Calculated properties

Crystal	Symmetry	Case	Method	Remark	Result	experiment
HfSnS4	C2/c	-	r2SCAN+rVV10	-	hole mass (harmonic mean over directions) 0.791 m_e	-
Ga4C3	R-3m	+1.6% biaxial strain in the (0001) plane, other dimensions held	PBEsol	without LO-TO splitting	highest zone-center phonon 663 cm⁻¹	-
WC-type NbN	P-6m2	-	TM	-	density of states within about 0.2 eV of the Fermi level 0.102 states/eV per atom	-
TaIrRhIn	I-4m2	-	HSE06	-	volume 16.0 Å³ per atom	-
Mg7ZnO8	R-3m	-	PBEsol	-	formation energy -2.64 eV per atom	-
Cu6TaVS8	P-4m2	-	r2SCAN	-	lowest optical phonon at the zone centre (negative if imaginary) 45.74 cm⁻¹; mean lattice thermal conductivity at 300 K 5.404 W/(m K); lattice thermal conductivity across the c axis at 300 K 5.269 W/(m K); lattice thermal conductivity along the c axis at 300 K 5.675 W/(m K); mean lattice thermal conductivity at 300 K with a single isotope of each element 5.435 W/(m K)	-
Rh2Cu3	I4/mmm	at 8 GPa	PBEsol	-	density of states within about 0.2 eV of the Fermi level 1.284 states/eV per atom; spin polarisation near the Fermi level -8.40 %; largest spin moment on one atom 0.220 μB	-
BaSrAuP	F-43m	-	HSE06	-	calculated band gap 0.98 eV	-
Mn3CuN	P-4m2	-	r2SCAN	-	volume 12.1 Å³ per atom	-
VNi2Ag	P4/mmm	-	MACE-MPA-0 (machine-learned potential)	-	formation energy 0.00 eV per atom	-
CaTe	P63/mmc	-	PBEsol	-	volume 31.5 Å³ per atom	CaTe (Fm-3m): volume 31.93 Å³/atom (diffraction)
chalcopyrite MgSnAs2	-	on the lattice of CdSnAs2	HISS	-	calculated smallest direct gap 1.582 eV	-
H4PbNCl3	R3	-	r2SCAN	-	lowest optical phonon at the zone centre (negative if imaginary) 59.21 cm⁻¹; mean electronic relative permittivity 3.276; long-wavelength refractive index (mean over directions) 1.810; birefringence (extraordinary less ordinary index) 0.077	-
NaIBr2	P63/mmc	-	HSE06	-	electron effective mass 0.43 electron masses	-
Cu2HgSiSe2Te2	C2	-	PBEsol	-	bulk modulus 62 GPa	-
W2Ti2S7Se	P3m1	-	TM	doubtful: it includes the strain energy of another functional's geometry	formation energy -1.04 eV per atom	-